Calculated properties

Crystal	Space group	System	Functional	Result	lab value
orthorhombic cadmium chloride	Pnnm, #58	lattice fixed to that of CaCl2	HSE06@PBE	calculated direct band gap 3.526 eV	unstrained CdCl2 (R-3m): band gap = 6.4 eV (single crystal, near-normal-incidence reflectance)
C15 ZrMo2	-	external pressure of 2.5 GPa	DFT (r2SCAN)	DOS within ~0.2 eV of EF 0.508 states/eV per atom; directionally averaged bare plasma frequency 5.168 eV; product of resistivity and electron mean free path, averaged over directions 11.79 10⁻¹⁶ Ω m²	-
tetragonal NbSiAs	P4/nmm, #129	external pressure of 4 GPa	DFT (r2SCAN)	c-axis resistivity scaling figure of merit (ρ0λ) 57.31 10⁻¹⁶ Ω m²	-
tetragonal Li2PdH2	I4/mmm, #139	-	DFT (r2SCAN)	resistivity ρ at 300 K 11.2 uOhm cm	-